Calculated properties

Sr- and W-codoped o-Hf<sub>0.5</sub>Zr<sub>0.5</sub>O<sub>2</sub> (Pca2₁), Sr at 3.12% and W at 3.12% of the cation sublattice, zero external stress, random alloy modelled by one Hf<sub>15</sub>Zr<sub>15</sub>SrWO<sub>64</sub> SQS | r²SCAN (remark: not checked against measurements) | a: 5.284 Å | unit-cell edge b: 5.066 Å | c-axis lattice parameter: 5.096 Å
WC in P-6m2, WC-type structure, under a constant hydrostatic tension of 2 GPa | r²SCAN | lattice constant a: 2.917 Å | c-axis lattice parameter: 2.840 Å [experiment: WC (hexagonal WC, P-6m2) at ambient pressure: a = 2.906, c = 2.837 Å (ceramic, X-ray diffraction)]
wurtzite ZnS with 50% Mg on the cation sublattice, zero external stress, random alloy modelled by one Zn<sub>24</sub>Mg<sub>24</sub>S<sub>48</sub> SQS | r²SCAN (remark: not checked against measurements) | a: 3.915 Å | c-axis lattice parameter: 6.361 Å
charge-compensated La/Si co-doped polar orthorhombic HfO<sub>2</sub> (Pca2_1) with La on 12.5% and Si on 6.25% of cation sites and vacancies on 3.12% of O sites, zero external stress, random alloy modelled by one Hf<sub>26</sub>La<sub>4</sub>Si<sub>2</sub>O<sub>62</sub> SQS | LDA (remark: not checked against measurements) | a: 5.199 Å | unit-cell edge b: 5.065 Å | c-axis lattice parameter: 5.076 Å
rock-salt CaO with 2 Sr for Ca in 16 formula units, one quasi-random cell, stress-free, space group Fmmm, pseudocubic axes a ≤ b ≤ c | PBEsol (remark: not checked against measurements) | lattice constant a: 4.814 Å | cell parameter along the b axis: 4.814 Å | c-axis lattice constant: 4.814 Å | unit-cell volume per formula unit (V/Z): 27.88 Å^3 | maximum lattice angle deviation from 90°: 0.1 deg
(Mg, Hf)-codoped w-GaN with Mg on 16.7% and Hf on 16.7% of cation sites, (0001) growth plane, 0% biaxial strain, disorder represented by a single quasi-random Ga<sub>32</sub>Mg<sub>8</sub>Hf<sub>8</sub>N<sub>48</sub> supercell | LDA (remark: not checked against measurements) | a: 3.252 Å | c-axis lattice parameter: 5.170 Å
Na/Sc co-doped rocksalt ZnO with 8.33% Na and 8.33% Sc on the cation sites, zero external stress, random alloy modelled by one Zn<sub>40</sub>Na<sub>4</sub>Sc<sub>4</sub>O<sub>48</sub> SQS | r²SCAN (remark: not checked against measurements) | a: 4.304 Å
Ca- and W-codoped o-HfO<sub>2</sub> (Pca2₁), Ca at 3.12% and W at 3.12% of the cation sublattice, zero external stress, random alloy modelled by one Hf<sub>30</sub>CaWO<sub>64</sub> SQS | r2SCAN+rVV10 (remark: not checked against measurements) | a: 5.236 Å | unit-cell edge b: 5.022 Å | c-axis lattice parameter: 5.051 Å
Mg-Si codoped zincblende Al<sub>0.67</sub>Sc<sub>0.33</sub>N with 8.33% and 8.33% of the cations replaced, respectively, zero external stress, random alloy modelled by one Al<sub>24</sub>Sc<sub>16</sub>Si<sub>4</sub>Mg<sub>4</sub>N<sub>48</sub> SQS | LDA (remark: not checked against measurements) | a: 4.502 Å
wurtzite ZnO with 25% Cd on the cation sublattice, (0001) growth plane, -3% biaxial strain, disorder represented by a single quasi-random Zn<sub>36</sub>Cd<sub>12</sub>O<sub>48</sub> supercell | LDA (remark: not checked against measurements) | a: 3.180 Å | c-axis lattice parameter: 5.440 Å
layered hexagonal Zn<sub>0.67</sub>Mg<sub>0.33</sub>O, held flat, with Al substituted on 4.17% of cation sites and 2.08% of cation sites left vacant for charge compensation, zero external stress, random alloy modelled by one Zn<sub>29</sub>Mg<sub>16</sub>Al<sub>2</sub>O<sub>48</sub> SQS | LDA (remark: not checked against measurements) | a: 3.397 Å | c-axis lattice parameter: 4.277 Å
(Be, Si)-codoped w-GaN with Be on 4.17% and Si on 4.17% of cation sites, zero external stress, random alloy modelled by one Ga<sub>44</sub>Be<sub>2</sub>Si<sub>2</sub>N<sub>48</sub> SQS | HSE06 (remark: not checked against measurements) | a: 3.160 Å | c-axis lattice parameter: 5.138 Å
perovskite SrZrO3 with 1 Al for Zr and 1 Nb for Zr in 8 formula units, lowest arrangement found, stress-free, space group P-1, pseudocubic axes a ≤ b ≤ c | PBEsol (remark: not checked against measurements) | lattice constant a: 4.037 Å | cell parameter along the b axis: 4.039 Å | c-axis lattice constant: 4.047 Å | unit-cell volume per formula unit (V/Z): 65.99 Å^3 | average cation–anion–cation bond angle between linked octahedra: 160.3 deg | maximum lattice angle deviation from 90°: 0.1 deg
perovskite SrZrO3 with 2 Sn for Zr in 8 formula units, one quasi-random cell, stress-free, space group P21/m, pseudocubic axes a ≤ b ≤ c | PBEsol (remark: not checked against measurements) | lattice constant a: 4.075 Å | cell parameter along the b axis: 4.079 Å | c-axis lattice constant: 4.081 Å | unit-cell volume per formula unit (V/Z): 67.82 Å^3 | average cation–anion–cation bond angle between linked octahedra: 155.7 deg | maximum lattice angle deviation from 90°: 0.4 deg
rock salt GaN with Ca on 18.8% of the cation sites and compensating vacancies on 6.25% of the N sites, stress-free, one quasi-random Ga39Ca9N45 cell | PBEsol (remark: not checked against measurements) | a: 4.427 Å
cation–anion codoped Pca2₁ Hf<sub>0.5</sub>Zr<sub>0.5</sub>O<sub>2</sub> (Y on 3.12% of cation sites, F on 1.56% of anion sites), zero external stress, random alloy modelled by one Zr<sub>16</sub>Hf<sub>15</sub>YO<sub>63</sub>F SQS | r²SCAN (remark: not checked against measurements) | a: 5.275 Å | unit-cell edge b: 5.061 Å | c-axis lattice parameter: 5.092 Å
CaTiO<sub>3</sub> perovskite, 2 Ca replaced by K and 2 Ti replaced by Ta, 8 formula units, one SQS realization, cell and ions fully relaxed at 0 GPa, Cc, axes a<sub>pc</sub> ≤ b<sub>pc</sub> ≤ c<sub>pc</sub> | r2SCAN+rVV10 (remark: not checked against measurements) | lattice constant a: 3.859 Å | cell parameter along the b axis: 3.859 Å | c-axis lattice constant: 3.878 Å | unit-cell volume per formula unit (V/Z): 57.75 Å^3
h-BN-like GaN with 25% Nd substitution on the cation sublattice, layers constrained to be planar, zero external stress, random alloy modelled by one Ga<sub>36</sub>Nd<sub>12</sub>N<sub>48</sub> SQS | PBEsol (remark: not checked against measurements) | a: 3.506 Å | c-axis lattice parameter: 4.954 Å
Mg-Mo codoped zincblende AlN with 37.5% and 12.5% of the cations replaced, respectively, zero external stress, random alloy modelled by one Al<sub>24</sub>Mg<sub>18</sub>Mo<sub>6</sub>N<sub>48</sub> SQS | PBEsol (remark: not checked against measurements) | a: 4.546 Å
zinc blende AlN with Li on 8.33% of the cation sites and Ti on 16.7% of the cation sites, stress-free, one quasi-random Al36Ti8Li4N48 cell | LDA (remark: not checked against measurements) | a: 4.388 Å
rock-salt CaO with 8 Be for Ca in 16 formula units, one quasi-random cell, stress-free, space group P1, pseudocubic axes a ≤ b ≤ c | r2SCAN+rVV10 (remark: not checked against measurements; the rock-salt cell is probably only metastable; the rock-salt cell is partly reconstructed) | lattice constant a: 4.447 Å | cell parameter along the b axis: 4.512 Å | c-axis lattice constant: 4.703 Å | unit-cell volume per formula unit (V/Z): 23.56 Å^3 | maximum lattice angle deviation from 90°: 2.8 deg
layered hexagonal AlN (held flat) where O fills 6.25% of the anion sites and compensating vacancies fill 2.08% of the cation sites, clamped to the wurtzite phase's (0001) plane at +3% biaxial strain, Al47N45O3 cell | r2SCAN+rVV10 (remark: not checked against measurements) | a: 3.197 Å | c-axis lattice parameter: 4.236 Å
layered hexagonal (held flat) AlN with Mg on 25% of the cation sites and Sn on 25% of the cation sites, stress-free, one quasi-random Al24Mg12Sn12N48 cell | PBEsol (remark: not checked against measurements) | a: 3.470 Å | c-axis lattice parameter: 4.398 Å
perovskite BaZrO<sub>3</sub>:Mg,W (1 Mg_Zr + 1 W_Zr per 8 f.u.), most stable configuration found, fully relaxed, C2/m symmetry, pseudocubic a ≤ b ≤ c | r2SCAN+rVV10 (remark: not checked against measurements; its symmetry isn't settled) | lattice constant a: 4.155 Å | cell parameter along the b axis: 4.155 Å | c-axis lattice constant: 4.184 Å | unit-cell volume per formula unit (V/Z): 72.22 Å^3 | average cation–anion–cation bond angle between linked octahedra: 179.0 deg
TaAl<sub>3</sub> in I4/mmm, D0₂₂ type, at a constant hydrostatic tensile stress of 2 GPa | RPBE | lattice constant a: 3.902 Å | c-axis lattice parameter: 8.658 Å
Sc- and Mo-codoped o-HfO<sub>2</sub> (Pca2₁), Sc at 6.25% and Mo at 3.12% of the cation sublattice, zero external stress, random alloy modelled by one Hf<sub>29</sub>Sc<sub>2</sub>MoO<sub>64</sub> SQS | LDA (remark: not checked against measurements) | a: 5.177 Å | unit-cell edge b: 4.967 Å | c-axis lattice parameter: 4.992 Å
layered hexagonal (held flat) Zn0.67Mg0.33O with Se on 4.17% of the anion sites, stress-free, one quasi-random Zn32Mg16O46Se2 cell | LDA (remark: not checked against measurements) | a: 3.425 Å | c-axis lattice parameter: 4.414 Å
rock salt Zn0.67Mg0.33O with Ca on 16.7% of the cation sites, stress-free, one quasi-random Zn24Mg16Ca8O48 cell | r²SCAN (remark: not checked against measurements) | a: 4.346 Å
layered hexagonal (held flat) Al0.75Sc0.25N with Zn on 8.33% of the cation sites and Ti on 8.33% of the cation sites, stress-free, one quasi-random Al28Sc12Ti4Zn4N48 cell | r2SCAN+rVV10 (remark: not checked against measurements) | a: 3.418 Å | c-axis lattice parameter: 4.303 Å
Sc<sub>3</sub>OsC<sub>4</sub> in Immm | r²SCAN (remark: the lattice has imaginary phonons at 295 K in one or more functionals) | lattice constant a: 3.3411 Å | unit-cell edge length b: 4.4723 Å | c-axis lattice parameter: 12.3445 Å [experiment: a = 3.327, b = 4.479, c = 12.357 Å (293 K, X-ray diffraction, on the paper's own axes)]
rock salt Zn0.67Mg0.33O with Ca on 8.33% of the cation sites, stress-free, one quasi-random Zn28Mg16Ca4O48 cell | r²SCAN (remark: not checked against measurements) | a: 4.295 Å
layered hexagonal (held flat) AlN with Zn on 16.7% of the cation sites and Ti on 16.7% of the cation sites, clamped to the wurtzite phase's (0001) plane at +2% biaxial strain, one quasi-random Al32Zn8Ti8N48 cell | r²SCAN (remark: not checked against measurements) | a: 3.231 Å | c-axis lattice parameter: 4.418 Å